DFT results

Calculations on monoclinic AsSb₃Se₃Te₃ in No. 8 (at p = 4 GPa) with PBE+D3(BJ) yield an average volume per atom of 25.5 Å³ per atom.
Experiment gives MnTe (P63/mmc) an ordered moment of 4.35 μB (single crystal, for Mn, single-crystal neutron diffraction at 90 K). Calculations on MnTe in Fm-3m with rSCAN (remark: not the ground state) yield a DOS within ~0.2 eV of EF of 0.235 states/eV per atom, a Fermi-surface average of vF of 4.879 10⁵ m/s, a spin polarization P close to the Fermi level of 49.23 % and a largest local magnetic moment (spin contribution) of 4.376 μB.
Calculations on tetragonal GeSi₁₁ in No. 115 ((001) in-plane biaxial strain of +2.4%) with GFN1-xTB (tight binding) yield a strain energy of 9.755 meV per atom and a direction-averaged in-plane stress σip (positive for tension) of 2.842 GPa.
With revPBE, we obtain for monoclinic GeO₄Si in No. 9 ((001) in-plane biaxial strain of -0.8%) (remark: doubtful) an orientationally averaged effective hole mass (harmonic average) of 3.876 m0.
Calculations on K2CuBiF6 in P4/mmm with GGA-PBE yield an average volume per atom of 19.3 Å³ per atom.
Calculations on monoclinic Cd₅S₃Se₂ in No. 8 ((001) in-plane biaxial strain of +1.5%) with GGA-PBE yield an orientationally averaged effective hole mass (harmonic average) of 0.229 m0, a strain energy of 2.242 meV per atom and a direction-averaged in-plane stress σip (positive for tension) of 0.869 GPa.
Calculations on monoclinic Nb₂Se₇TeW₂ in No. 6 ((001) in-plane biaxial strain of +3%) with r2SCAN+D3(BJ) yield an a-axis length of 6.081 Å, a unit-cell edge length b of 3.511 Å, a c lattice constant of 12.90 Å, a ρ_calc of 7.442 g cm⁻³, a mean nearest-neighbor separation of 2.576 Å and a shortest W nearest-neighbour distance of 2.531 Å.
Calculations on tetragonal BaO₆SrTiZr in No. 131 with GGA-PBEsol yield a ΔHf of -3.29 eV per atom.
With GGA-PBEsol, we obtain for cubic perovskite CaMoO₃ in No. 221 (with the lattice vectors of SrMoO₃) a DOS within ~0.2 eV of EF of 0.363 states/eV per atom.
Calculations on orthorhombic Hf₂O₈TiZr in No. 21 with GGA-PBE yield an a-axis length of 5.597 Å, a unit-cell edge length b of 10.44 Å, a c lattice constant of 5.605 Å, a ρ_calc of 6.328 g cm⁻³ and a mean nearest-neighbor separation of 2.018 Å.
With MACE-MPA-0 (machine-learned potential), we obtain for Ru2Co2PdSi10 in R3m a compression modulus of 162 GPa.
Calculations on TiVO4 in P21/m with GGA-PBEsol yield a ΔHf of -2.74 eV per atom.
With CHGNet 0.3.0 (machine-learned potential), we obtain for CdZnSSe in P3m1 (+1% biaxial strain in the (0001) plane) an average volume per atom of 25.1 Å³ per atom.
Experimentally, Fe0.25Pt0.75 (alloy, Fm-3m) has a saturation moment per atom of 0.94 μB (4.2 K, magnetization). With DFT-LDA, we obtain for monoclinic FePt₃ in No. 12 a magnetic moment per atom of 0.95 Bohr magnetons per atom.
Calculations on monoclinic AlGa₃N₄ in No. 6 ((001) in-plane biaxial strain of -1%) with GGA-PBE yield an average electron effective mass of 0.21 m0.
With revPBE, we obtain for B2 AlRu (remark: without LO-TO splitting) a maximum zone-center phonon frequency (no LO-TO splitting) of 309 cm-1.
Calculations on rhombohedral CdHgSeTe in No. 160 (-1% axial strain in the [0001] direction) with DFT-LDA yield a strain energy of 0.558 meV per atom and a uniaxial stress (+ tensile, − compressive) of -0.577 GPa.
Calculations on WHfSe2Te2 in P-6m2 (on the lattice of WMoSe2Te2) with PBE+D3(BJ) yield a DOS within ~0.2 eV of EF of 0.684 states/eV per atom.
Measurements on unstrained OSn (P4/nmm) find a smallest direct gap of 2.27 eV. With DFT-LDA, we obtain for orthorhombic OSn in No. 31 ((010) in-plane biaxial strain of -2%) a computed minimum direct energy gap of 1.761 eV.
With DFT-LDA, we obtain for tetragonal CuNaO in No. 139 ((001) in-plane biaxial strain of +1%) an orientationally averaged effective hole mass (harmonic average) of 3.194 m0, a strain energy of 1.362 meV per atom and a direction-averaged in-plane stress σip (positive for tension) of 1.494 GPa.
In experiments on Ni5Ga3 (Cmmm), a = 6.72, b = 7.53, c = 3.77 Å (diffraction, on the paper's own axes). With GGA-PBEsol, we obtain for Ni5Ga3 in Cmmm (+2% uniaxial strain along [001]) an a-axis length of 6.578 Å, a unit-cell edge length b of 7.418 Å, a c lattice constant of 3.769 Å, a ρ_calc of 9.077 g cm⁻³, a mean nearest-neighbor separation of 2.433 Å and a shortest Ni nearest-neighbour distance of 2.383 Å.
When unstrained N4Si3 (amorphous) is measured, the band gap is 5.0 eV (approximate value). With HSE06 hybrid DFT, we obtain for beta-N₄Si₃ in No. 176 (+3% axial strain in the [0001] direction) a computed VBM–CBM gap of 5.10 eV.
With GGA-PBEsol, we obtain for Cr3CuN in P-4m2 (on the lattice of Cr3AgN) a mean nearest-neighbor separation of 2.090 Å and a mean distance d_avg of the 12 nearest atoms from the Cu site of 2.755 Å.
Calculations on Mn2AlBi3 in P-6m2 (at 9 GPa) with GGA-PBE yield a DOS within ~0.2 eV of EF of 0.974 states/eV per atom, a spin polarization P close to the Fermi level of -58.34 % and a largest local magnetic moment (spin contribution) of 2.587 μB.
With LDA (VWN), we obtain for trigonal S₇SeW₄ in No. 156 a computed minimum direct energy gap of 1.379 eV.
Calculations on orthorhombic Co₂Fe₄Mn in No. 42 ((001) in-plane biaxial strain of +1.6%, no out-of-plane cell relaxation) with GGA-PBE yield a mean nearest-neighbor separation of 2.460 Å, a shortest Fe nearest-neighbour distance of 2.450 Å and a maximum distance from Fe to its first-shell neighbors of 2.496 Å.
With GFN1-xTB (tight binding), we obtain for trigonal AgCl₂Cu in No. 156 an average electron effective mass of 0.69 m0.
Calculations on monoclinic AlIn₃N₄ in No. 6 (+2% axial strain in the [100] direction) with GGA-PBEsol (remark: doubtful: the gap is so narrow that the bands may be inverted) yield an orientationally averaged effective hole mass (harmonic average) of 0.122 m0.
With PW91, we obtain for InSbOF5 in C2/m (+6.75% shear strain between [001] and [010]) (remark: doubtful) an orientationally averaged effective hole mass (harmonic average) of 2.295 m0.
With GGA-PBE, we obtain for In3GaAl2N6 in P3m1 (-0.8% uniaxial strain along [11-20]) a mean transverse strain ε_trans of 0.208 %.
With PET-MAD-S 1.6 (machine-learned potential), we obtain for orthorhombic Co₉NbTi₂ in No. 65 an average volume per atom of 11.3 Å³ per atom.
With SevenNet-l3i5 (machine-learned potential), we obtain for cubic AgNaO in No. 215 an ω_max(Γ) of the simulation cell of 334.3 cm-1 and an energy per atom referenced to the F-43m atomic arrangement of -36.57 meV per atom.